Simulation summary

We ran PBE on ZrSi₅N₈ in I4̄ (lattice fixed to that of GeSi₅N₈) and found that its mean nearest-neighbor separation is 1.735 Å and its mean bond length between the Zr site and its 4 nearest neighbours is 1.972 Å.

We ran PBE on GaAl₂N₃ in P3m1 (under biaxial strain of +1% in the (0001) plane) and found that its strain energy is 2.976 meV atom⁻¹ and its average of the two in-plane principal stresses (tension taken as positive) is 4.393 GPa.

We ran MACE-MPA-0 (machine-learned potential) on LiCuH₂ in I4̄2d and found that its formation energy per atom is -0.23 eV/atom.

We ran PBEsol on ordered Ge₀.₁₂₅Si₀.₈₇₅ in R3 (under biaxial strain of -4.5% in the (0001) plane) and found that its mean atomic volume is 17.3 Å^3/atom.

We ran PBEsol on Sc2BN3 in P3m1 and found that its directionally averaged hole effective mass (harmonic mean) is 1.637 m₀.

When HfSiC₂ in P3m1 (under biaxial strain of -1.5% in the (0001) plane) is calculated with HSE06@PBE, the theoretical electronic band gap is 1.47 eV.

When ScBiFe₂O₆ in R3 is calculated with PBE+U (remark: not the ground state), the maximum spin magnetic moment on a single atom is 4.194 μB.

We ran LDA on W₈CoNiSi₂ in P422 and found that its theoretical electronic band gap is 0.00 eV.

When Pd₂PtNi₅ in Cmmm is calculated with WC, the electronic density of states near the Fermi level (within about 0.2 eV) is 1.575 states/eV per atom, the electron spin polarization in an energy window around E_F is -70.95 % and the maximum spin magnetic moment on a single atom is 0.770 μB.

We ran PET-OMat-S (machine-learned potential) on RhCo₂Ag in P3m1 and found that its elastic constant C44 is 45.57 GPa, its Hill-averaged Poisson ratio is 0.322, its v_L (polycrystal) is 4.939 km/s, its polycrystalline transverse sound velocity is 2.531 km/s and its Debye temperature from elastic wave velocities is 354.1 K.

When HfTaNb2N4 in P3m1 (P3m1 order with 20% unlike pairs) is calculated with PBE, the electronic density of states near the Fermi level (within about 0.4 eV) is 0.245 states/eV per atom and the energy measured from that of the P6̄m2 ordering with an unlike-pair fraction of 40% is -4.324 meV atom⁻¹.

When NiZnNI in R3m is calculated with SevenNet-0 (machine-learned potential), the wavenumber of the lowest-lying optical phonon at the Brillouin zone centre (negative if imaginary) is 53.46 cm-1.

We ran PBE on Mo₄Mn₂Ru₇ in R3̄m and found that its formation energy per atom is 0.18 eV/atom.

When TeMoO₆ in P4/mmm (at a pressure of 4.5 GPa) is calculated with r2SCAN, the mean atomic volume is 13.2 Å^3/atom.

When YSc2N3 in C2/m is calculated with r2SCAN, the mean atomic volume is 12.5 Å^3/atom.

We ran PET-MAD-S 1.6 (machine-learned potential) on NaBiS2 in I41/amd (-1% biaxial strain in the (001) plane) and found that its strain energy is 2.356 meV atom⁻¹ and its average of the two in-plane principal stresses (tension taken as positive) is -1.651 GPa.

When bcc Ba is calculated with PBEsol, the electronic density of states near the Fermi level (within about 0.2 eV) is 1.234 states/eV per atom, the average electron speed at the Fermi level is 3.662 10⁵ m/s, the isotropically averaged Drude plasma energy is 3.049 eV and the direction-averaged resistivity scaling figure of merit (ρ_0λ) is 22.53 10⁻¹⁶ Ω m².

When Zn₂InSc₃O₈ in R3̄m is calculated with PBE (remark: doubtful), the directionally averaged hole effective mass (harmonic mean) is 1.648 m₀.

We ran PBEsol on LiZnB2 in P-6m2 and found that its electronic density of states near the Fermi level (within about 0.2 eV) is 0.156 states/eV per atom and its average electron speed at the Fermi level is 10.32 10⁵ m/s.

We ran revTPSS on cubic SrFeO₃ (ferromagnetic) and found that its electronic density of states near the Fermi level (within about 0.4 eV) is 0.226 states/eV per atom, its electron spin polarization in an energy window around E_F is -29.47 % and its maximum spin magnetic moment on a single atom is 2.859 μB. Measurements on SrFeO3 (Pm-3m) find an ordered moment of 2.96 μB (for Fe, at 2 K, by neutron diffraction, on a single crystal).

When GaSb in Immm is calculated with PW91 (remark: doubtful: it includes the strain energy of another functional's geometry), the relative energy vs. the wurtzite polymorph is 193.1 meV atom⁻¹.

When ordered In₀.₇₅Al₀.₂₅N in Pm ((001) biaxial strain, ε_∥ = +3%, ε_⊥ = 0) is calculated with PBEsol+D3(BJ) (remark: doubtful: the gap is so narrow that the bands may be inverted), the CBM effective mass is 0.05 m₀.

When Sr₂Pt₅Mg₅ in Amm2 is calculated with PBE (remark: doubtful: it includes the strain energy of another functional's geometry), the formation energy per atom is -0.59 eV/atom.

When GaB₅N₄P₂ in Cm is calculated with MACE-MPA-0 (machine-learned potential) (remark: doubtful: it includes the strain energy of another functional's geometry), the formation energy per atom is -0.36 eV/atom.